1T-NbTe2 in P-3m1, +2.25% uniaxial strain along [11-20]
functional: HSE06+D3(BJ)
min. optical phonon freq. at Γ (imag. as negative): 122.0 cm^-1

MgHg2Se2Te in Cmc21
functional: PET-OMat-S (machine-learned potential)
K$_{0}$: 39 GPa

tetragonal iron thiogallate in P$\bar{4}$2m
functional: MACE-MPA-0 (machine-learned potential)
remark: not the ground state
K$_{0}$: 46 GPa

rhombohedral Al$_{3}$B$_{2}$As$_{5}$ in R3m, (10$\bar{1}$0) in-plane biaxial strain of +2.4%
functional: r²SCANh
calculated minimum vertical band gap: 1.158 eV
strain energy per atom: 13.91 meV atom⁻¹
mean biaxial stress (tension positive): 4.708 GPa

CoSi in Immm, +2.25% shear strain between [010] and [001]
functional: MACE-MPA-0 (machine-learned potential)
remark: without LO-TO splitting
highest Γ-point phonon frequency: 422 cm^-1
lab value: unstrained CoSi (B20 cubic, P213): highest zone-centre phonon 423.4 cm⁻¹ (single crystal, 40 K, inelastic neutron scattering)

HfAgPtPd in Pmmm
functional: SevenNet-l3i5 (machine-learned potential)
remark: doubtful: it relaxed to a cell whose proportions differ from the given one's by over 8%
volume: 17 Å^3/atom

tetragonal Zn$_{4}$CdS$_{4}$Se in I$\bar{4}$m2
functional: SCAN+rVV10
directionally averaged hole effective mass (harmonic mean): 0.377 m_0

trigonal Al$_{2}$Mg$_{2}$S$_{3}$Te$_{2}$ in P$\bar{3}$m1, at a pressure of 3 GPa
functional: DFT-LDA
calculated minimum vertical band gap: 2.654 eV

HfCu in P4/nmm
functional: SOGGA
volume: 16 Å^3/atom

tetragonal Al$_{3}$In$_{2}$As$_{5}$ in I$\bar{4}$m2, at a pressure of 3 GPa
functional: r²SCAN
min. optical phonon freq. at Γ (imag. as negative): 49.02 cm^-1

rhombohedral FeCaF$_{6}$ in R$\bar{3}$
functional: GGA-PBEsol
formation enthalpy: -2.7 eV atom⁻¹

CaPb2I6 in C2/m
functional: rVV10
min. optical phonon freq. at Γ (imag. as negative): 16.10 cm^-1

4H-Cu in P63/mmc
functional: PET-MAD-S 1.6 (machine-learned potential)
min. optical phonon freq. at Γ (imag. as negative): 73.81 cm^-1

cubic magnesium fluorotitanate in Fm$\bar{3}$m
functional: r²SCAN+D3(BJ)
min. optical phonon freq. at Γ (imag. as negative): -43.30 cm^-1
orientationally averaged electronic relative permittivity ε$_{r}$,∞: 2.141
static refractive index n(0) averaged over directions: 1.463
refractive index difference n$_{e}$ − n$_{o}$: 0.000

orthorhombic Sc$_{4}$PAs$_{3}$ in Cmmm, +3% [010] uniaxial strain, lateral dimensions fixed
functional: r²SCAN-L
density of electronic states g(E) within roughly 0.2 eV on either side of the Fermi level: 0.109 states/eV per atom

tetragonal AlTa$_{4}$Si in I422
functional: GGA-PBEsol
formation enthalpy: -0.4 eV atom⁻¹

orthorhombic PbLi$_{2}$GeSe$_{2}$S$_{2}$ in Fmm2
functional: r²SCAN+SOC
formation enthalpy: -0.9 eV atom⁻¹

La2O2Te in P-3m1
functional: SevenNet-l3i5 (machine-learned potential)
remark: without LO-TO splitting
highest Γ-point phonon frequency: 353 cm^-1

trigonal Ga$_{4}$NP$_{2}$Sb in P3m1, ε_[1$\bar{1}$00] = +2%, uniaxial
functional: HSE
calculated bandgap energy: 0.0 eV

monoclinic TlWOI$_{2}$Br$_{2}$ in C2/m
functional: r²SCAN+rVV10
calculated density: 6.796 g/cm³
mean nearest-neighbour distance: 2.519 Å
unit-cell parameter a: 13.62 Å
b lattice parameter: 3.795 Å
lattice parameter c: 8.116 Å
angle β between the conventional lattice vectors a and c: 107.6 °

Cu2Sb-type manganese aluminum germanide, ε_[001] = +2%, uniaxial
functional: r²SCAN
unit-cell parameter a: 3.841 Å
lattice parameter c: 6.097 Å
calculated density: 5.705 g/cm³
mean nearest-neighbour distance: 2.552 Å
shortest bond length from Mn to its first coordination sphere: 2.580 Å
maximum first-shell Mn–neighbour separation r$_{max}$: 2.716 Å
lab value: unstrained MnAlGe (P4/nmm): a = 3.914 Å; unstrained MnAlGe (tetragonal, P4/nmm): density 5.65 g/cm³

monoclinic lanthanum dititanate in C2/m
functional: RS-DDH
calculated minimum vertical band gap: 6.475 eV
lab value: La2Ti2O7 (P21): optical gap 4.0 eV

Pd4S in P-421c, +2.4% uniaxial strain along [100]
functional: PET-OMat-S (machine-learned potential)
remark: without LO-TO splitting
highest Γ-point phonon frequency: 297 cm^-1

tetragonal CrWZr$_{4}$ in P4/mmm, in the unit cell of Ta$_{4}$WCr
functional: BLYP
remark: doubtful
total magnetic moment per atom: 0.1 μB/atom